HSE06 run on Ga₂SeS₂ (space group Cc) finished: computed least direct gap = 2.21 eV, computed band gap with spin-orbit coupling = 2.20 eV
HSE06 run on Na₃Ni₂OsO₆ (space group C2/m) finished: computed least direct gap = 2.57 eV
HSE06 run on Bi4Ti3O12 (space group C2/m) finished: computed least direct gap = 4.03 eV, computed band gap with spin-orbit coupling = 2.83 eV, computed least direct gap with spin-orbit coupling = 3.58 eV [experiment: Bi4Ti3O12 (orthorhombic layered perovskite (Aurivillius), Aea2): band gap = 3.33 eV (powder, UV-vis diffuse reflectance spectroscopy)]
r2SCAN+rVV10 run on C₁₅H₁₃ClN₂OS (space group P1̄) finished: computed least direct gap = 2.89 eV
HSE06 run on Fr₄AtBr₃ (space group Cmmm) finished: computed least direct gap = 4.17 eV, computed band gap with spin-orbit coupling = 3.41 eV, computed least direct gap with spin-orbit coupling = 3.41 eV
HSE06 run on Tl₂YPuS₄ (space group P2/m) finished: computed least direct gap = 2.27 eV
HSE06 run on Bi(N3)3 (space group P-1) finished: computed least direct gap = 3.06 eV, computed band gap with spin-orbit coupling = 2.46 eV, computed least direct gap with spin-orbit coupling = 2.51 eV
HSE06 run on CsTl2MgF5 (space group Immm) finished: computed least direct gap = 4.85 eV, computed band gap with spin-orbit coupling = 4.63 eV, computed least direct gap with spin-orbit coupling = 4.70 eV